{"compound": "monoclinic Mg₂Sn₃Ge₃O₈", "space_group": "Pm, #6", "method": "SevenNet-l3i5 (machine-learned potential)", "formation energy from the elements [eV/atom]": -1.45}
{"compound": "trigonal TaSi₃C₂Ge₂(112̄0) surface", "space_group": "P3m1, #156", "system": "8.4 Å film", "method": "r2SCAN meta-GGA", "electron work function [eV]": 4.74}
{"compound": "ZrTi5N6", "space_group": "C2/m", "method": "r²SCAN+D3(BJ)-ATM", "density of electronic states g(E) within roughly 0.4 eV on either side of the Fermi level [states/eV per atom]": 0.415}
{"compound": "delta′-niobium nitride", "method": "PET-MAD-S 1.6 (machine-learned potential)", "volume per atom [Å3/atom]": 10.7, "observed": "volume 10.55 Å³/atom (diffraction)"}
{"compound": "tetragonal nonacobalt octasulfide", "space_group": "I4/mmm, #139", "method": "DFT-LDA", "density of electronic states g(E) within roughly 0.4 eV on either side of the Fermi level [states/eV per atom]": 0.452}
{"compound": "BP", "space_group": "P-6m2", "system": "sheet, 2 layers", "method": "rev-vdW-DF2", "remark": "doubtful", "electron affinity (EA) [eV]": 4.56}
{"compound": "Al2NP", "space_group": "C222", "system": "under +0.8% of biaxial strain in the (110) plane (on the ordered crystal's own axes)", "method": "optB86b-vdW", "remark": "doubtful", "density of electronic states g(E) within roughly 0.4 eV on either side of the Fermi level [states/eV per atom]": 0.074}
{"compound": "monoclinic RhNi₂Al₃(001) surface", "space_group": "C2/m, #12", "system": "18.7 Å film", "method": "DFT (PBE)", "density of electronic states g(E) within roughly 0.2 eV on either side of the Fermi level [states/eV per atom]": 0.480}
{"compound": "tetragonal Ta₂Se", "space_group": "P4/nmm, #129", "method": "MACE-MPA-0 (machine-learned potential)", "volume per atom [Å3/atom]": 21.3, "observed": "volume 18.67 Å³/atom (diffraction)"}
{"compound": "rhombohedral Pb₃CdS₄", "space_group": "R3̄m, #166", "method": "DFT (PBE)", "calculated largest energy gap near the Fermi level [eV]": 0.720, "calculated HOMO-LUMO gap [eV]": 0.720}
{"compound": "hexagonal hafnium nitride(101̄0) surface", "space_group": "P6₃/mmc, #194", "system": "5.5 Å film", "method": "DFT (PBE)", "electron work function [eV]": 3.83, "observed": "HfN (Fm-3m): work function 3.7 eV"}
{"compound": "tetragonal ordered Mg₀.₅Zn₀.₅O(001) surface", "space_group": "I4₁/amd, #141", "system": "4.3 Å film", "method": "DFT (PBE)", "average nearest-neighbor distance ⟨dNN⟩ [angstrom]": 2.126, "extent of the slab's atomic coordinates along the surface normal [angstrom]": 2.290, "smallest interatomic separation [angstrom]": 2.109}